| Formula | Space group | experiment | Theory | Remark | Result |
|---|---|---|---|---|---|
| R3m NiS(02-21) on Fm-3m BaTe(100) | - | - | r²SCAN+rVV10 | - | closest atomic contact across the interface 2.55 Å; dipole potential step across the interface 1.67 eV |
| Ca1 Ga2 Pt4 | I4/mmm, #139 | - | r2SCAN | - | computed bandgap 0.00 eV |
| MgCl2/ZrSe3 vdW heterojunction | - | - | r²SCAN+rVV10 with HSE06 band edges | this method failed a lab check: barrier for holes | valence band step from MgCl2 to ZrSe3 3.43 eV |
| interface of InGaSb (In fraction 0.25) with AlGaSb (Al fraction 0.3125), strained to In0.125Al0.875Sb (001) | - | - | HSE06 with spin–orbit coupling | - | conduction band step from In0.25Ga0.75Sb to Al0.3125Ga0.6875Sb 0.344 eV; valence band step from Al0.3125Ga0.6875Sb to In0.25Ga0.75Sb 0.116 eV; computed bandgap of In0.25Ga0.75Sb 0.323 eV; computed bandgap of Al0.3125Ga0.6875Sb 0.782 eV |
| rhombohedral CaCO3(10-11) on an α-CdP2(110) substrate, fit 2 | - | - | r²SCAN+rVV10 | - | ideal work of separation (W_sep) 0.728 J/m²; closest atomic contact across the interface 2.38 Å; dipole potential step across the interface -1.04 eV |
| 1L-SnS2 contacted by Ti(10-11) | - | - | r²SCAN+rVV10 | the sheet didn't stay whole | ideal work of separation (unrelaxed) 9.51 J/m²; height of the monolayer above the substrate surface 0.988 Å; work function Φ of the contact 4.13 eV; ΔE_vac on adding the sheet 1.40 eV |
| Fd-3m TiW(110) [bcc (110)] on I4mm BaSrTi2O6(100) [perovskite (110)] | - | - | r²SCAN+rVV10 | - | closest atomic contact across the interface 2.05 Å; dipole potential step across the interface 0.808 eV |
| P-3m1 Pr2O2Se(0001) on F-43m InP(111)B | - | - | r²SCAN+rVV10 | - | ideal work of separation (W_sep) 0.959 J/m²; closest atomic contact across the interface 2.02 Å; dipole potential step across the interface -0.237 eV |
| monolayer MoSSe (Se side down) on MoSi2(110) | - | - | r²SCAN+rVV10 with HSE06 band edges | this method failed a lab check: a barrier's change between two contacts, against spectra | n-type Schottky barrier height 0.655 eV; p-type Schottky barrier height 1.29 eV |
| hexagonal Si3N4(10-10) on a tetragonal CuInS2(110) substrate | - | - | r²SCAN+rVV10 | - | ideal work of separation (W_sep) 1.39 J/m²; closest atomic contact across the interface 1.91 Å; dipole potential step across the interface -0.232 eV |
| Mg2 O3 Zn1 | P-3m1, #164 | - | r2SCAN | - | volume 9.4 Å³/atom |
| tetragonal CuAlS2(101) with an orthorhombic Ag2GeS3(100) overlayer | - | - | r²SCAN+rVV10 with HSE06 band edges | - | valence band step from CuAlS2 to Ag2GeS3 -0.113 eV; conduction band step from CuAlS2 to Ag2GeS3 -1.63 eV |
| orthorhombic Ca2Ge(100) on a hexagonal MoSe2(0001) substrate | - | - | r²SCAN+rVV10 | - | ideal work of separation (W_sep) 0.682 J/m²; closest atomic contact across the interface 2.89 Å; dipole potential step across the interface -1.80 eV |
| fcc Cu(100) on a cubic antiperovskite Ca3PN(100) substrate, fit 3 | - | - | r²SCAN+rVV10 | - | closest atomic contact across the interface 2.30 Å; dipole potential step across the interface 1.44 eV |
| 1L-WSi2N4 contacted by Ti2CCl2 | - | - | r²SCAN+rVV10 with HSE06 band edges | this method failed a lab check: a barrier's change between two contacts, against spectra | n-type Schottky barrier height 2.00 eV; p-type Schottky barrier height 0.698 eV |
| cubic SrCl2(111) with a cubic Na2Se(111) overlayer, fit 2 | - | - | r²SCAN+rVV10 with HSE06 band edges | - | valence band step from SrCl2 to Na2Se 3.33 eV; conduction band step from SrCl2 to Na2Se -0.371 eV |
| Ti7Al | P-6m2 | - | r2SCAN | - | bulk modulus K 119 GPa |
| tetragonal MgSiAs2(101) with a tetragonal AlGaAs2(100) [zincblende (110)] overlayer | - | - | r²SCAN+rVV10 with HSE06 band edges | - | valence band step from MgSiAs2 to AlGaAs2 -0.215 eV; conduction band step from MgSiAs2 to AlGaAs2 -0.222 eV |
| face-centered cubic Ag(110) on an orthorhombic SnS(100) substrate | - | - | r²SCAN+rVV10 | this method failed a lab check: work of separation | ideal work of separation (W_sep) 0.892 J/m² |
| hexagonal ZnS(10-10) [4H polytype] with a cubic PbSe(111) overlayer | - | - | r²SCAN+rVV10 with HSE06 band edges | - | valence band step from ZnS to PbSe 1.75 eV; conduction band step from ZnS to PbSe -1.38 eV |
| BN on MoS2 | - | - | r²SCAN+rVV10 with HSE06 band edges | - | conduction band step from MoS2 to BN 3.11 eV |
| interface of GaAsP (P fraction 0.6875) with AlGaAs (Al fraction 0.25), strained to GaAs (001) | - | - | HSE06 with spin–orbit coupling | - | conduction band step from GaAs0.3125P0.6875 to Al0.25Ga0.75As -0.000374 eV; valence band step from Al0.25Ga0.75As to GaAs0.3125P0.6875 -0.0326 eV; computed bandgap of GaAs0.3125P0.6875 1.66 eV; computed bandgap of Al0.25Ga0.75As 1.62 eV |
| hexagonal Ta3AlC2(0001) on a hexagonal TiB2(0001) substrate | - | - | r²SCAN+rVV10 | - | ideal work of separation (W_sep) 8.45 J/m²; closest atomic contact across the interface 2.43 Å; ΔΦ (Ta3AlC2 relative to TiB2) -1.14 eV |
| fcc Pt(111) on a cubic La(111) substrate | - | - | r²SCAN+rVV10 | - | ideal work of separation (W_sep) 4.45 J/m²; closest atomic contact across the interface 2.63 Å; ΔΦ (Pt relative to La) 2.39 eV |
| O6 Sr2 Ta1 Y1 | P2_1/c, #14 | band gap = 4.7 eV (powder, diffuse reflectance), optical gap = 4.7 eV (at room temperature, from the onset of optical absorption) | HSE06 | - | computed minimum direct energy gap 5.53 eV; computed SOC-corrected band gap 5.46 eV |
| trigonal BaMg2P2(0001) with a cubic LaN(100) overlayer | - | - | r²SCAN+rVV10 with HSE06 band edges | - | valence band step from BaMg2P2 to LaN 0.0636 eV; conduction band step from BaMg2P2 to LaN -1.05 eV |
| tetragonal TaO2(100) contact on orthorhombic Si2N2O(010) | - | - | r²SCAN+rVV10 with HSE06 band edges | this method failed a lab check: a barrier's change between two metals on one substrate | n-type Schottky barrier height 3.92 eV; p-type Schottky barrier height 2.73 eV |
| Fd-3m ZnAl2S4(100) on R-3c Al2O3(01-12) | - | - | r²SCAN+rVV10 | - | ideal work of separation (W_sep) 1.15 J/m²; closest atomic contact across the interface 1.82 Å; dipole potential step across the interface 1.79 eV |
| cubic ZrB12(111) on a cubic HfO2(111) substrate, fit 3 | - | - | r²SCAN+rVV10 | this method failed a lab check: work of separation | ideal work of separation (W_sep) 1.75 J/m² |
| Au3Ag on amorphous HfO2 | - | - | r2SCAN | a learned potential made the glass; this method failed a lab check: effective work function on HfO₂ | effective metal work function 4.53 eV |
| interface of AlAsSb (Sb fraction 0.375) with Al0.5Ga0.5As0.625Sb0.375, strained to GaAs0.625Sb0.375 (001) | - | - | HSE06 with spin–orbit coupling | - | conduction band step from AlAs0.625Sb0.375 to Al0.5Ga0.5As0.625Sb0.375 0.124 eV; valence band step from Al0.5Ga0.5As0.625Sb0.375 to AlAs0.625Sb0.375 -0.201 eV; computed bandgap of AlAs0.625Sb0.375 1.47 eV; computed bandgap of Al0.5Ga0.5As0.625Sb0.375 1.39 eV |
| Pb(111) on HfSiO4(100) (zircon structure) | - | - | r²SCAN+rVV10 with HSE06 band edges | - | n-type Schottky barrier height 2.22 eV |